DFT results

When huntite-type gadolinium ferroborate is calculated with BLYP, the Gd spin magnetic moment m_s is 6.82 μB and the Fe spin magnetic moment m_s is 3.78 μB. We ran optB86b-vdW on tetragonal GdRh2Si2 in #139 and found that its Gd spin magnetic moment m_s is 7.00 μB. We ran PBE0 on C15 GdRh2 and found that its Gd spin magnetic moment m_s is 7.10 μB. We ran RPBE on orthorhombic CsGdCdSe3 in #63 and found that its Gd spin magnetic moment m_s is 6.89 μB. When green phase Gd-211 is calculated with BLYP, the Gd spin magnetic moment m_s is 6.81 μB and the Cu spin magnetic moment m_s is 0.53 μB. When GdCd4O(BO3)3 in Cm is calculated with rVV10, the Gd spin magnetic moment m_s is 6.78 μB. When half-Heusler GdPdBi is calculated with rVV10, the Gd spin magnetic moment m_s is 6.95 μB. We ran AM05 on orthorhombic GdScS3 in #62 and found that its Gd spin magnetic moment m_s is 6.88 μB. When orthorhombic GdPt in #62 is calculated with vdW-DF2, the Gd spin magnetic moment m_s is 6.92 μB. We ran r²SCAN+U on orthorhombic gadolinium ferrite and found that its Gd spin magnetic moment m_s is 6.86 μB and its Fe spin magnetic moment m_s is 3.93 μB. When BaGd2ZnO5 in Pnma is calculated with r2SCAN, the Gd spin magnetic moment m_s is 6.87 μB. When orthorhombic gadolinium scandium oxide is calculated with vdW-DF2, the Gd spin magnetic moment m_s is 6.80 μB. We ran vdW-DF2 on orthorhombic Ba3Gd2P4S16 in #60 and found that its Gd spin magnetic moment m_s is 6.88 μB. We ran revPBE on tetragonal gadolinium dicarbide and found that its Gd spin magnetic moment m_s is 6.82 μB. When monoclinic Ca4GdO(BO3)3 (calcium gadolinium oxoborate) in #8 is calculated with BLYP, the Gd spin magnetic moment m_s is 6.78 μB. We ran r²SCAN+D3 on C14 GdRu2 and found that its Gd spin magnetic moment m_s is 7.16 μB and its Ru spin magnetic moment m_s is 0.59 μB. We ran vdW-DF-cx on GdAlO3 perovskite in Pnma and found that its Gd spin magnetic moment m_s is 6.80 μB. When it is measured, the ordered moment is 6.1 μB (for Gd, below 0.83 of the Néel temperature, neutron diffraction). When orthorhombic GdMnO3 (gadolinium manganite) in #62 is calculated with PBE0, the Gd spin magnetic moment m_s is 6.87 μB and the Mn spin magnetic moment m_s is 3.29 μB. When orthorhombic CsGdHgSe3 in #63 is calculated with revPBE+D3, the Gd spin magnetic moment m_s is 6.88 μB. When tetragonal Ba2GdNbO6 (barium gadolinium niobate) in #87 is calculated with r²SCAN+D3, the Gd spin magnetic moment m_s is 6.83 μB. When hcp Gd in P63/mmc is calculated with B3LYP, the Gd spin magnetic moment m_s is 7.54 μB. In experiments on Gd (P63/mmc), the ordered moment is 6.44 μB (single crystal, for Gd, local 4f moment by spin density integration, below saturation at unstated measurement temperature, excludes conduction electron polarization, polarized neutron diffraction). When GdAl2 in Fd-3m is calculated with HSE06, the Gd spin magnetic moment m_s is 7.26 μB. When CsCl-type GdRh is calculated with PBE, the Gd spin magnetic moment m_s is 6.96 μB and the Rh spin magnetic moment m_s is 0.09 μB. We ran PBE on Gd3Ga5O12 in Ia-3d and found that its Gd spin magnetic moment m_s is 6.83 μB. We ran PBE0 on Gd2O3 in Ia-3 and found that its Gd spin magnetic moment m_s is 6.88 μB. We ran HSE06+D3 on rock-salt gadolinium(III) nitride and found that its Gd spin magnetic moment m_s is 6.93 μB. In the lab, GdN (Fm-3m) shows an ordered moment of 7 μB (film, 79.4 nm, for Gd, SQUID saturation magnetisation). When orthorhombic GdPd in #63 is calculated with LAK, the Gd spin magnetic moment m_s is 7.20 μB. When LiGdF4 in I41/a is calculated with AM05, the Gd spin magnetic moment m_s is 6.82 μB. When GdNi in Cmcm is calculated with PBEsol, the Gd spin magnetic moment m_s is 6.96 μB and the Ni spin magnetic moment m_s is 0.03 μB. Measurements on it find an ordered moment of 0.12 μB (for Ni, roughly, spin and orbital parts together, opposite to the Gd moments, at 25 K, by x-ray magnetic circular dichroism, on a polycrystal).